crystal, space group, case, experiment, functional, remark, result
BaAl2TiO6, R32, -, -, MACE-MPA-0 (machine-learned potential), -, lowest optical phonon at the zone centre (negative if imaginary) -340.6 cm⁻¹
CdSiN2, R3m, -0.5% biaxial strain in the (0001) plane, -, DFT-PBEsol, -, "energy relative to the unstrained cell 0.566 meV/atom; mean in-plane stress, positive in tension -1.373 GPa"
MgCdS2, R-3m, +1.5% biaxial strain in the (0001) plane, -, DFT-PBE, -, lattice constant a 3.854 Å; lattice constant c 18.41 Å; density 4.224 g/cm³; mean distance to the nearest neighbour 2.680 Å; shortest distance from Cd to its first shell of neighbours 2.750 Å; longest distance from Cd to its first shell of neighbours 2.750 Å
Mo4S3Te5, Pm, -1.5% biaxial strain in the (001) plane, -, PBE+D3(BJ), -, longest distance from Te to its first shell of neighbours 2.773 Å; strain normal to the (001) plane 2.069 %
Ta, Im-3m, -, volume = 18.06 Å³/atom (diffraction), MACE-MPA-0 (machine-learned potential), -, volume 18.3 Å³ per atom
HfTi5N6, P-1, -2.4% biaxial strain in the (100) plane, -, MACE-MPA-0 (machine-learned potential), -, volume 9.6 Å³ per atom
CsCl-type CaTl, Pm-3m, +1.12% shear strain between [001] and [110], -, DFT-PBE, -, lowest optical phonon at the zone centre (negative if imaginary) 120.4 cm⁻¹
lithium iron(III) oxide (LiFeO2), Fd-3m, -, -, DFT-r2SCAN, -, net magnetic moment 1.25 μB per atom
Nb5C2N3, C2/m, -, -, DFT-r2SCAN, -, mean distance from the Nb site to its 6 nearest neighbours 2.224 Å
rock-salt ZrC, Fm-3m, -, bulk modulus = 206 GPa (298 K), WC, -, bulk modulus 238 GPa
Tb2Fe2Zn3Sb, Cmcm, -, -, DFT-PBE, -, formation energy -0.26 eV per atom
gallium(III) nitride (GaN), -, +4.5% shear strain between [1-100] and [0001], "unstrained GaN (P63mc): highest zone-centre phonon = 692 cm⁻¹ (300 K, inelastic x-ray scattering)", Stillinger-Weber (force field), without LO-TO splitting, highest zone-center phonon frequency 868 cm⁻¹
Ni2In-type MnCoSi, P63/mmc, on the lattice of MnCoGe, -, DFT-PBEsol, -, mean distance to the nearest neighbour 2.390 Å; mean distance from the Si site to its 11 nearest neighbours 2.535 Å
2H-silicon carbide, -, started as wurtzite, volume = 10.34 Å³/atom (diffraction), WC, -, volume 10.4 Å³ per atom
Nb3VSe8, P3m1, +3.38% shear strain between [0001] and [1-100], -, DFT-HSE06, -, net magnetic moment 0.33 μB per atom
AlIn3Sb2As2, Pm, -, -, PET-OMAD-S (machine-learned potential), without LO-TO splitting, highest zone-center phonon frequency 326 cm⁻¹